Calculated properties

r2SCAN+rVV10 gives BiBO3 (#182) a mean atomic volume of 13.0 Å³ per atom. Experimentally, BiBO3 (P21/c) has a volume of 13.07 Å³/atom (diffraction).

DFT-HSE06 gives Li2C2O4 (#58) a calculated band-gap energy of 5.76 eV.

DFT-r2SCAN predicts that TiFe5Si4 (C2/m) has a magnetic moment of 0.00 μB per atom.

r2SCAN+U predicts that RbMnF5 (#71) has a mean atomic volume of 15.2 Å³ per atom.

r2SCAN+rVV10 predicts that FrAgAt2 (I-4m2) has a calculated band-gap energy of 1.71 eV.

r2SCAN+U gives LiCrF4 (#5) an E_f of -3.09 eV per atom.

DFT-HSE06 gives AgMgF3 (#148) a calculated lowest direct bandgap of 3.98 eV, a ρ of 4.58 g/cm3 and an energy above the convex hull of competing phases of 25 meV/atom.

r2SCAN+rVV10 predicts that Ta2BCl2 (P-3m1) has a magnetic moment of 0.00 μB per atom.

DFT-PBE gives TbNiGa2 (#65) a mean atomic volume of 18.3 Å³ per atom.

DFT-r2SCAN gives LiMo3AsS5 (#8) a mean atomic volume of 18.4 Å³ per atom.

r2SCAN+D4 gives Lu(OH)Cl2 (#11) an exfoliation energy (E_exf) of 11.9 meV/Å^2.

r2SCAN+U gives CuFeF6 (R-3) a ρ of 4.07 g/cm3 and an energy above the convex hull of competing phases of -4 meV/atom.